{"compound": "SnSiO4", "space_group": "Cmmm", "system": "-1.5% biaxial strain in the (001) plane", "method": "DFT-PBE", "remark": "without LO-TO splitting", "top zone-centre optical mode [cm-1]": 832}
{"compound": "Sn2Pd", "space_group": "I4/mmm, No. 139", "method": "rev-vdW-DF2", "E_f [eV/atom]": -0.28, "lab value": "Sn2Pd (I41/acd): formation enthalpy -0.518 eV per atom (at 300 K, by direct drop calorimetry)"}
{"compound": "ordered TiCl1.5Br1.5", "system": "two-dimensional (2D) nanosheet", "method": "DFT-r2SCAN", "largest local spin magnetic moment μ_spin [μB]": 0.766}
{"compound": "FeSi-type RuSi", "space_group": "P213", "method": "PET-OMat-S (machine-learned potential)", "V/N [Å3/atom]": 13.3}
{"compound": "HfZrSe3Te", "space_group": "P21/m, No. 11", "method": "MS2", "calculated band gap [eV]": 0.00}
{"compound": "Na4MgAu", "space_group": "I422, No. 97", "system": "+3% biaxial (110) strain at constant perpendicular cell length", "method": "DFT-PBEsol", "average nearest-neighbor distance [angstrom]": 3.112, "shortest bond length from Mg to its first coordination sphere [angstrom]": 2.779, "maximum distance from Mg to its first-shell neighbors [angstrom]": 2.779}
{"compound": "Li4Na2HgPb", "space_group": "P4/mmm, No. 123", "system": "+0.8% (001) biaxial strain", "method": "PET-OMAD-S (machine-learned potential)", "ΔE vs. the undeformed cell [meV atom⁻¹]": 0.252, "mean in-plane normal stress in the tension-positive convention [GPa]": 0.256}
{"compound": "Zr3Ta3C4", "space_group": "P3m1, No. 156", "method": "PET-OMat-S (machine-learned potential)", "lowest zone-centre optic mode frequency (negative when imaginary) [cm-1]": -45.92}
{"compound": "PtCu3Al4", "space_group": "P4/mmm, No. 123", "system": "+3% (001) biaxial strain", "method": "DFT-PBEsol", "out-of-plane strain normal to (001) [%]": -3.472}
{"compound": "Cd3ZnS2Se2", "space_group": "Pm", "method": "DFT-PBE", "theoretical density [g/cc]": 4.932, "average nearest-neighbor distance [angstrom]": 2.514, "lattice parameter along the a axis [angstrom]": 6.904, "lattice parameter b [angstrom]": 4.184, "c-axis length [angstrom]": 7.280, "conventional unit-cell parameter β [°]": 90.05}
{"compound": "ScY2Al2N5", "space_group": "C2/m, No. 12", "method": "PET-OMat-S (machine-learned potential)", "E_f [eV/atom]": -1.43}
{"compound": "ordered AlAs0.25Sb0.75", "space_group": "I-42m, No. 121", "system": "-1.2% (001) biaxial strain", "method": "PET-OMAD-S (machine-learned potential)", "ΔE vs. the undeformed cell [meV atom⁻¹]": 2.056, "mean in-plane normal stress in the tension-positive convention [GPa]": -1.011}
{"compound": "In2B2N3P", "space_group": "P-6m2", "method": "rev-vdW-DF2", "remark": "doubtful", "near-Fermi-level density of states (DOS, window half-width ≈ 0.2 eV) [states/eV per atom]": 0.370}
{"compound": "ordered Sc0.5In0.5N", "space_group": "R-3m, No. 166", "system": "uniaxial strain ε = -1.5% along [0001]", "method": "DFT-r2SCAN", "lowest zone-centre optic mode frequency (negative when imaginary) [cm-1]": 144.0, "ε_∞ (isotropic average)": 8.100, "directionally averaged long-wavelength refractive index": 2.846, "signed birefringence (n_ε − n_ω)": -0.110}
{"compound": "B2 CoFe", "space_group": "Pm-3m", "system": "-1% biaxial strain in the (001) plane", "method": "SevenNet-l3i5 (machine-learned potential)", "lowest zone-centre optic mode frequency (negative when imaginary) [cm-1]": 175.0}
{"compound": "TiWO5", "space_group": "Pmn21, No. 31", "system": "uniaxial strain ε = +2% along [010]", "method": "DFT-r2SCAN", "V/N [Å3/atom]": 13.3}
{"compound": "Hf2SnSiO8", "space_group": "I-4m2", "system": "-2% biaxial strain in the (100) plane", "method": "SevenNet-l3i5 (machine-learned potential)", "V/N [Å3/atom]": 11.9}
{"compound": "CoPtNi4Cu2", "space_group": "P3m1, No. 156", "system": "at a pressure of 7.5 GPa", "method": "DFT-PBEsol", "near-Fermi-level density of states (DOS, window half-width ≈ 0.4 eV) [states/eV per atom]": 1.194, "DOS spin polarization near E_F [%]": -59.50, "largest local spin magnetic moment μ_spin [μB]": 1.679}
{"compound": "Hf2Ti2CN3", "space_group": "R3m, No. 160", "system": "-1% (0001) biaxial strain", "method": "PET-OMat-S (machine-learned potential)", "ΔE vs. the undeformed cell [meV atom⁻¹]": 3.469, "mean in-plane normal stress in the tension-positive convention [GPa]": -5.109}
{"compound": "Mo2Ta2CN3", "space_group": "P3m1, No. 156", "method": "TPSS", "near-Fermi-level density of states (DOS, window half-width ≈ 0.2 eV) [states/eV per atom]": 0.304}
{"compound": "MnFeNi2", "space_group": "Imm2, No. 44", "system": "+1% (001) biaxial strain", "method": "MACE-MPA-0 (machine-learned potential)", "ΔE vs. the undeformed cell [meV atom⁻¹]": 1.861, "mean in-plane normal stress in the tension-positive convention [GPa]": 2.479}
{"compound": "IrMoO5", "space_group": "Amm2, No. 38", "system": "+3.6% (001) biaxial strain", "method": "DFT-r2SCAN", "near-Fermi-level density of states (DOS, window half-width ≈ 0.2 eV) [states/eV per atom]": 0.303, "mean in-plane normal stress in the tension-positive convention [GPa]": 16.86}
{"compound": "CuBiSbCl", "space_group": "P3m1, No. 156", "system": "at a pressure of 2 GPa", "method": "DFT (LDA)", "V/N [Å3/atom]": 26.9}
{"compound": "Er3Mn11C4", "space_group": "Cmmm", "method": "DFT-PBE", "lattice parameter along the a axis [angstrom]": 5.157, "lattice parameter b [angstrom]": 8.856, "c-axis length [angstrom]": 9.587}
{"compound": "PtPdGe2", "space_group": "P21/m, No. 11", "system": "uniaxial strain ε = -3% along [010]", "method": "DFT (LDA)", "near-Fermi-level density of states (DOS, window half-width ≈ 0.2 eV) [states/eV per atom]": 0.257}
{"compound": "InH2F", "space_group": "P4/mmm, No. 123", "system": "uniaxial strain ε = +0.75% along [001]", "method": "optB86b-vdW", "near-Fermi-level density of states (DOS, window half-width ≈ 0.2 eV) [states/eV per atom]": 0.067}
{"compound": "CoCu2Al2", "space_group": "R3m, No. 160", "system": "+1% (0001) biaxial strain", "method": "DFT-PBE", "V/N [Å3/atom]": 13.3}
{"compound": "hafnium trichloride", "space_group": "P-31m, No. 162", "method": "PBE+D3(BJ)", "density of states at the Fermi level [states/eV per atom]": 0.742}
{"compound": "BaPbZr2O6", "space_group": "Pmm2", "system": "+1.6% uniaxial strain along [001], other dimensions held", "method": "DFT-PBEsol", "ΔE vs. the undeformed cell [meV atom⁻¹]": 2.293, "uniaxial stress σ (positive in tension) [GPa]": 3.085}
{"compound": "lead(II) oxide", "space_group": "P42/mmc, No. 131", "method": "DFT-PBE", "V/N [Å3/atom]": 21.5, "lab value": "PbO (P4/nmm): volume 19.68 Å³/atom (77 K, diffraction)"}
{"compound": "ordered Cd0.6Hg0.4Se", "space_group": "I-4m2, No. 119", "method": "Stillinger-Weber (force field)", "V/N [Å3/atom]": 27.9}
{"compound": "NaLiMn2S4", "space_group": "Pmm2", "system": "+0.5% biaxial strain in the (001) plane", "method": "SevenNet-l3i5 (machine-learned potential)", "remark": "not the ground state", "ΔE vs. the undeformed cell [meV atom⁻¹]": 0.249, "mean in-plane normal stress in the tension-positive convention [GPa]": 0.452}